Simulation summary

- ScAlN2 (No. 156), (0001) biaxial strain, ε = +2.4%: GGA-PBEsol (remark: without LO-TO splitting) ω_max(Γ) 640 cm⁻¹
- wurtzite SiC, -2.25% biaxial (10-10) strain at constant perpendicular cell length: GGA-PBEsol (remark: without LO-TO splitting) ω_max(Γ) 878 cm⁻¹ [measured: unstrained SiC (3C (zinc blende), F-43m): highest zone-centre phonon 797.5 cm⁻¹ (292 K, FTIR reflectance)]
- AlB2-type TaB2 (No. 191), +3.6% shear, axes [1-100] and [0001]: r²SCAN (remark: without LO-TO splitting) ω_max(Γ) 808 cm⁻¹
- Ti2Cd (No. 139), +1.6% biaxial (001) strain at constant perpendicular cell length: r²SCAN (remark: without LO-TO splitting) ω_max(Γ) 273 cm⁻¹
- beta-CoAl, at a pressure of 3 GPa: PET-OMAD-S (machine-learned potential) (remark: without LO-TO splitting) ω_max(Γ) 346 cm⁻¹
- TiSe2 (No. 141): GGA-PBEsol (remark: without LO-TO splitting) ω_max(Γ) 235 cm⁻¹
- TiWN (No. 129): PET-MAD-S 1.6 (machine-learned potential) (remark: without LO-TO splitting) ω_max(Γ) 554 cm⁻¹
- NbMo2 (No. 164): r²SCAN (remark: without LO-TO splitting) ω_max(Γ) 236 cm⁻¹
- CdZnTe2 (P-4m2): PET-OMAD-S (machine-learned potential) (remark: without LO-TO splitting) ω_max(Γ) 174 cm⁻¹
- CsK2Sb (Fm-3m): GGA-PBEsol (remark: without LO-TO splitting) ω_max(Γ) 110 cm⁻¹
- InAl2P2As (I-4m2): GFN1-xTB (tight binding) (remark: without LO-TO splitting) ω_max(Γ) 389 cm⁻¹
- RuVN2 (No. 187): GGA-PBEsol (remark: without LO-TO splitting) ω_max(Γ) 626 cm⁻¹
- TaSiC2 (No. 187): PET-OMat-S (machine-learned potential) (remark: without LO-TO splitting) ω_max(Γ) 710 cm⁻¹
- YGa2 (No. 191), constrained to the YSi2 lattice: PET-OMAD-S (machine-learned potential) (remark: without LO-TO splitting) ω_max(Γ) 307 cm⁻¹
- AlB2-type TiB2, at a pressure of 7.5 GPa: GGA-PBEsol (remark: without LO-TO splitting) ω_max(Γ) 934 cm⁻¹
- Mg2ZnTe3 (I-4m2): PET-OMAD-S (machine-learned potential) (remark: without LO-TO splitting) ω_max(Γ) 288 cm⁻¹
- ZnTe (F-43m): revPBE (remark: without LO-TO splitting) ω_max(Γ) 161 cm⁻¹ [measured: highest zone-centre phonon 177 cm⁻¹ (zinc blende, single crystal, 300 K, off-resonance Raman)]
- ZrNbMoC2 (R3m): r²SCAN (remark: without LO-TO splitting) ω_max(Γ) 621 cm⁻¹
- MgAg2Al (No. 225): GGA-PBEsol (remark: without LO-TO splitting) ω_max(Γ) 252 cm⁻¹
- alpha-ThSi2-type LaSi2, constrained to the SrSi2 lattice: r²SCAN (remark: without LO-TO splitting) ω_max(Γ) 395 cm⁻¹
- MgCdS2 (No. 156): GGA-PBEsol (remark: without LO-TO splitting) ω_max(Γ) 328 cm⁻¹
- KTaO3 (Pm-3m), -1.2% biaxial strain in the (001) plane: GGA-PBEsol (remark: without LO-TO splitting) ω_max(Γ) 577 cm⁻¹ [measured: unstrained KTaO3 (Pm-3m): highest zone-centre phonon 543 cm⁻¹ (powder, 300 K, infrared reflectivity)]
- fluorite-type LuH2 (No. 225): GGA-PBEsol (remark: without LO-TO splitting) ω_max(Γ) 1206 cm⁻¹ [measured: highest zone-centre phonon 1200 cm⁻¹ (powder, Raman spectroscopy)]
- Ti2VC2N (I4mm): r²SCAN (remark: without LO-TO splitting) ω_max(Γ) 678 cm⁻¹
- Si2As2O (Cmc21): GGA-PBEsol (remark: without LO-TO splitting) ω_max(Γ) 854 cm⁻¹
- TaMoN2 (P-6m2): r²SCAN (remark: without LO-TO splitting) ω_max(Γ) 586 cm⁻¹
- cubic Mg2Si, -2.25% biaxial (001) strain at constant perpendicular cell length: r²SCAN (remark: without LO-TO splitting) ω_max(Γ) 311 cm⁻¹ [measured: unstrained Mg2Si (Fm-3m): highest zone-centre phonon 266.9 cm⁻¹ (300 K, infrared-active TO mode)]
- GaBAs2 (No. 166): GGA-PBEsol (remark: without LO-TO splitting) ω_max(Γ) 273 cm⁻¹
- anatase TiO2 (No. 141), at a pressure of 1.5 GPa: LDA (remark: without LO-TO splitting) ω_max(Γ) 654 cm⁻¹ [measured: TiO2 (anatase, I41/amd) at ambient pressure: highest zone-centre phonon 639 cm⁻¹ (powder, Raman)]
- AgSn3 (No. 164): r²SCAN (remark: without LO-TO splitting) ω_max(Γ) 113 cm⁻¹
- Ti2RuCu (No. 123): r²SCAN (remark: without LO-TO splitting) ω_max(Γ) 325 cm⁻¹
- MgCdTe2 (No. 115): GGA-PBEsol (remark: without LO-TO splitting) ω_max(Γ) 257 cm⁻¹